| formula | symmetry | case | expt. | functional | remark | result |
|---|---|---|---|---|---|---|
| ordered Mg0.75Zn0.25Se | Cmmm, orthorhombic | - | - | r²SCAN+rVV10 | - | average volume per atom 19.8 Å3/atom |
| PbAl2ZrO6 | R32 | - | - | DFT-LDA | - | E_f -3.00 eV atom⁻¹ |
| GaBP2 | Ima2, orthorhombic | - | - | DFT (PBEsol) | - | effective mass of electrons 0.34 mₑ |
| TaNO | C2/m, monoclinic | - | a = 12.931, b = 3.874, c = 6.698 Å (powder X-ray diffraction, on the paper's own axes) | r2SCAN meta-GGA | - | a 13.09 angstrom; cell length b 3.864 angstrom; unit-cell edge length c 6.732 angstrom; density 8.639 g/cm^3; avg. NN distance rNN 1.947 angstrom; interaxial angle β in the conventional cell 107.7 deg |
| L10 FePt | P4/mmm, tetragonal | - | - | SevenNet-0 (machine-learned potential) | without LO-TO splitting | highest-frequency Γ mode without LO–TO splitting 139 cm⁻¹ |
| Ge2HfN4 | Cc, monoclinic | - | - | DFT (PBEsol) | - | polycrystalline shear modulus in the Voigt-Reuss-Hill approximation 91.96 GPa; E_Hill 230.6 GPa; Hill-averaged Poisson ratio 0.254; longitudinal sound speed in the polycrystalline material 6.012 km/s; vt (polycrystal) 3.455 km/s |
| ordered Si0.375Ge0.625 | Cm, monoclinic | +1% biaxial strain in the (001) plane | - | DFT (PBEsol) | - | energy difference ΔE with respect to the unstrained lattice 2.125 meV atom⁻¹; average in-plane stress (tensile positive) 1.559 GPa |
| ordered MgSn0.5Si0.5O3 | R3, rhombohedral | - | - | rigid-ion Morse (force field) | without LO-TO splitting | highest-frequency Γ mode without LO–TO splitting 830 cm⁻¹ |
| ordered Ge0.5Si0.5O2 | C2, monoclinic | at 3 GPa | - | DFT-LDA | - | average volume per atom 13.0 Å3/atom |
| IrPd2NiSi4 | Pm | - | - | DFT (PBEsol) | - | average volume per atom 13.8 Å3/atom |
| NiNbO2F2 | C2/c, monoclinic | - | - | r2SCAN meta-GGA | - | magnetic moment per atom 0.17 μB per atom |
| ordered LiTa0.5Nb0.5O3 | R3, rhombohedral | -0.5% biaxial strain in the (0001) plane | - | DFT (PBEsol) | - | computed direct band gap 4.125 eV |
| CdZnGa4O8 | C2/m | -0.5% biaxial strain in the (001) plane | - | DFT (PBE) | doubtful | direction-averaged hole mass mh (harmonic mean) 1.665 mₑ |
| PbClBr | P4/nmm, tetragonal | - | - | GW (G₀W₀@PBE) | - | computed direct band gap 4.010 eV |
| CsHfBr3 | P63/mmc, hexagonal | - | - | SevenNet-l3i5 (machine-learned potential) | - | compression modulus 9 GPa |
| Ti4NiBi2 | I4/mcm | - | a = 10.554 Å (X-ray diffraction) | DFT (PBE) | - | a 10.67 angstrom; unit-cell edge length c 4.801 angstrom |
| chalcopyrite CdSiP2 | - | on the lattice of CdSiAs2 | - | DFT (PBEsol) | - | frequency of the lowest Γ-point optical mode (negative values denote imaginary frequencies) 68.99 cm⁻¹ |
| ordered CuIn0.5Ga0.5O2 | P-3m1, trigonal | +1.6% biaxial strain in the (10-10) plane | - | DFT (PBEsol) | doubtful: it includes the strain energy of another functional's geometry | energy difference ΔE with respect to the unstrained lattice 11.76 meV atom⁻¹ |
| PtNiAu2 | P2/m, monoclinic | on the lattice of PtPdAu2 | - | DFT (PBEsol) | - | avg. NN distance rNN 2.776 angstrom; average of the 12 shortest interatomic distances from the Ni site 2.809 angstrom |
| Ti6GaAlC2 | P4/mmm | - | - | r2SCAN meta-GGA | - | electronic density of states near the Fermi level (within about 0.2 eV) 0.562 states/eV per atom |
| CsCl-type HfRu | - | - | volume 16.77 Å³/atom (diffraction) | CHGNet 0.3.0 (machine-learned potential) | - | average volume per atom 17.1 Å3/atom |
| Ga2AlN3 | P3m1, trigonal | - | Ga2AlN3 (alloy, P63mc): band gap 4.09 eV (film, photoluminescence peak) | PW91 | - | computed direct band gap 2.091 eV |
| Ni | Fm-3m | spins ferromagnetic | Ni (Fm-3m): ordered moment 0.62 μB (for Ni, neutron scattering) | r2SCAN meta-GGA | - | electronic density of states near the Fermi level (within about 0.4 eV) 1.210 states/eV per atom; spin polarisation near the Fermi level -75.93 %; max. atomic spin moment ms 0.742 μ_B |
| Al5As2Sb3 | I-4m2 | +1.5% biaxial strain in the (001) plane, other dimensions held | - | SevenNet-l3i5 (machine-learned potential) | - | frequency of the lowest Γ-point optical mode (negative values denote imaginary frequencies) 48.70 cm⁻¹ |
| TiSnSe4 | P3m1 | at 1.5 GPa | - | PBE+D3(BJ) | - | a 3.653 angstrom; unit-cell edge length c 11.65 angstrom; density 5.951 g/cm^3; avg. NN distance rNN 2.623 angstrom; average of the 3 shortest interatomic distances from the Se site 2.624 angstrom |
| TiSi2TaC4 | P3m1, trigonal | +3% uniaxial strain along [0001], other dimensions held | - | DFT (PBE) | - | computed electronic band gap 0.00 eV |
| ZrTiWSi6 | P2, monoclinic | +0.75% biaxial strain in the (001) plane | - | LAK | - | electronic density of states near the Fermi level (within about 0.2 eV) 0.235 states/eV per atom |
| Cs2SrSnCl6 | P4/mmm | - | - | DFT (PBE) | - | effective mass of electrons 0.29 mₑ |
| TlLuS2 | R-3m, rhombohedral | +1% uniaxial strain along [0001] | - | DFT (PBEsol) | - | average volume per atom 24.1 Å3/atom |
| B5AlSb6 | P3m1 | - | - | PET-OMAD-S (machine-learned potential) | - | E_f 0.37 eV atom⁻¹ |
| ordered Ga0.25Al0.75N | P-43m, cubic | - | - | DFT (PBEsol) | - | total (electronic + ionic) dielectric constant 8.9 |
| Hf3ZrN4 | Cmmm | +2% biaxial strain in the (001) plane | - | SevenNet-0 (machine-learned potential) | - | average volume per atom 12.1 Å3/atom |